With PBEsol, we obtain for trigonal RuCo (space group #156) (-0.8% uniaxial strain along [0001]) a magnetic moment of 0.57 μB per atom. Calculations on CoPtCu6 (space group P-6m2) (+0.75% biaxial strain in the (0001) plane) with PBE yield a magnetic moment of 0.19 μB per atom. Calculations on monoclinic AgCd2FeTe4 (space group #8) (+1% biaxial strain in the (001) plane) with PBE yield a magnetic moment of 0.51 μB per atom. With r2SCAN, we obtain for LiNiSiO4 (space group Imma) a magnetic moment of 0.14 μB per atom. With PBE, we obtain for cubic Ag2KVF6 (space group #225) a magnetic moment of 0.16 μB per atom. With LDA+U, we obtain for cubic K2AgFeF6 (space group #225) (+2% uniaxial strain along [111]) (remark: not the ground state) a magnetic moment of 0.50 μB per atom. With LDA, we obtain for monoclinic AsVSe2Te2 (space group #10) a magnetic moment of 0.00 μB per atom. Calculations on rhombohedral Sc2Fe17C3 (space group #166) (+2.4% uniaxial strain along [0001]) with revPBE yield a magnetic moment of 1.40 μB per atom. With PBEsol, we obtain for monoclinic AgFeO2 (space group #12) (on the lattice of NaFeO2) a magnetic moment of 0.00 μB per atom. Calculations on Li2CoCl4 (space group Cmmm) (+1.6% uniaxial strain along [100], other dimensions held) with PBE0 yield a magnetic moment of 0.43 μB per atom. As measured, unstrained Li2CoCl4 (Cmmm) has a saturation moment per atom of 0.34 μB (powder, in a saturating field, 2.5 K, SQUID magnetisation at 70 kOe). With PBE, we obtain for CrTiHfN3 (space group P3m1) (+1% biaxial strain in the (0001) plane) a magnetic moment of 0.31 μB per atom. Calculations on Cs2FeGaS4 (space group C2) (+3% biaxial strain in the (001) plane) with LDA yield a magnetic moment of 0.00 μB per atom.